First-principles data

HSEsol gives Sn$_{2}$Ag$_{3}$LiTe$_{4}$ (space group P4mm) a calculated smallest direct band-gap energy E$_{g}$,dir of 0.50 eV, a crystal density of 7.06 g/cm3 and an energy relative to competing phases of 19 meV per atom.

In the lab, PbO2 (Pbcn) shows a volume of 13.49 Å³/atom (diffraction). r2SCAN meta-GGA gives scrutinyite (PbO$_{2}$) an atomic volume of 14 Å³ per atom.

DFT (PBE) gives double half-Heusler Ti2FeNiSb2 (space group I-42d) a crystal density of 7.26 g/cm3, an energy relative to competing phases of -154 meV per atom and a cohesive energy per atom of 4.85 eV atom⁻¹.

DFT (PBE) gives Pt$_{3}$Lu$_{4}$Ge$_{2}$ (space group P$\bar{6}$2m) a net spin moment of 0.0 μ_B/atom.

r2SCAN meta-GGA predicts that ReCr$_{4}$B$_{3}$ (space group I4/mcm) has a bulk modulus B$_{0}$ of 209 GPa.

r2SCAN meta-GGA predicts that TaHfCsO$_{5}$ (space group P2$_{1}$/m) has an E$_{f}$ of -3.2 eV atom⁻¹.

r2SCAN meta-GGA predicts that AuNi$_{3}$As$_{2}$Se$_{2}$ (space group P$\bar{3}$m1) has a calculated bandgap energy of 0.0 eV.

r2SCAN+U predicts that FeLi$_{2}$GeO$_{4}$ (space group Cm) has a crystal density of 4.69 g/cm3 and an energy relative to competing phases of 78 meV per atom.

r2SCAN meta-GGA predicts that CaCrO3 (space group Pnma) has an E$_{f}$ of -2.7 eV atom⁻¹.

DFT (PBEsol) gives Ir$_{2}$CsP$_{2}$ (space group I4/mmm) a net spin moment of 0.0 μ_B/atom.

DFT (PBEsol) gives SmLiO$_{2}$ (space group Pnma) an atomic volume of 12 Å³ per atom.

r2SCAN meta-GGA gives NiMgO$_{2}$ (space group R$\bar{3}$m) a calculated bandgap energy of 2.9 eV.

AFQMC on cohesion (against r2SCAN) predicts that CdBaH$_{4}$ (space group I4$_{1}$/a) has an auxiliary-field quantum Monte Carlo correction to the cohesive energy of -0.04 eV atom⁻¹.

In experiments on Tl2O3 (Ia-3), the volume is 14.61 Å³/atom (diffraction). r2SCAN meta-GGA gives Tl$_{2}$O$_{3}$ (space group P2$_{1}$) an atomic volume of 15 Å³ per atom.

r2SCAN meta-GGA predicts that GdRu2Ge2 (space group I4/mmm) has a bulk modulus B$_{0}$ of 143 GPa.

r2SCAN meta-GGA predicts that Mg$_{2}$NI (space group P2$_{1}$/c) has a net spin moment of 0.0 μ_B/atom.

HSE06 hybrid DFT predicts that BaTl$_{2}$F$_{8}$ (space group C2/m) has a calculated smallest direct band-gap energy E$_{g}$,dir of 4.21 eV.

DFT (PBE) predicts that NbFeAs (space group F-43m) has an atomic volume of 15 Å³ per atom.

r2SCANh predicts that AlSi$_{3}$P (space group Cc) has a calculated bandgap energy of 1.3 eV.

r2SCAN meta-GGA gives NiCs$_{2}$Sb$_{2}$ (space group Pmma) an E$_{f}$ of -0.4 eV atom⁻¹.

r2SCAN meta-GGA gives Rh$_{3}$MnN (space group Pm$\bar{3}$m) a net spin moment of 1.2 μ_B/atom.

optB86b-vdW predicts that P$_{2}$OSI$_{6}$ (space group P1) has an E$_{f}$ of -0.2 eV atom⁻¹.

r2SCAN meta-GGA predicts that LiMg3PbBi (space group Pmm2) has a crystal density of 5.20 g/cm3 and a cohesive energy per atom of 2.30 eV atom⁻¹.

r2SCAN meta-GGA gives LaLu(BO3)2 (space group R-3) an E$_{f}$ of -3.3 eV atom⁻¹.

DFT (PBE) predicts that Mn$_{3}$NaO$_{6}$ (space group C2/m) has a net spin moment of 1.0 μ_B/atom.

PBEsol, quasi-harmonic to first order gives BeSiO$_{3}$ (space group Aem2) an average linear thermal expansion coefficient at 300 K (PBEsol) of 3.2 ×10⁻⁶ K⁻¹, an average linear thermal expansion coefficient from 300 to 1000 K calculated with PBEsol of 5.6 ×10⁻⁶ K⁻¹, an average Grüneisen parameter at 300 K (PBEsol) of 0.34, an a-axis thermal expansion coefficient at 300 K (PBEsol) of 3.2 ×10⁻⁶ K⁻¹, a CTE along b at 300 K (PBEsol) of 0.1 ×10⁻⁶ K⁻¹ and a c-axis coefficient of thermal expansion α$_{c}$ at 300 K calculated with PBEsol of 6.2 ×10⁻⁶ K⁻¹.

DFT (PBE) predicts that V$_{2}$ON (space group R$\bar{3}$m) has an atomic volume of 9 Å³ per atom.

DFT (PBE) predicts that W6AlGe (space group Pm-3) has an E$_{f}$ of 0.0 eV atom⁻¹.

r2SCAN meta-GGA gives Ti$_{2}$ThN$_{4}$ (space group Pbcn) a net spin moment of 0.0 μ_B/atom.

PBEsol+DMFT at 600 K predicts that NbFeCsSe$_{4}$ (space group I$\bar{4}$) (double counting: following, kelvin: 600) has a proportion of states on the magnetic ions at that gap's poorer edge of 33 %.

r2SCAN meta-GGA predicts that CrB-type YCo (space group Cmcm) has a crystal density of 5.86 g/cm3, an energy relative to competing phases of 18 meV per atom, a cohesive energy per atom of 4.51 eV atom⁻¹ and an electronic DOS g(E$_{F}$) of 0.26 per eV per atom.

r2SCAN meta-GGA gives YCa$_{2}$Ge$_{2}$Si$_{2}$ (space group P4$_{2}$/nmc) a net spin moment of 0.1 μ_B/atom.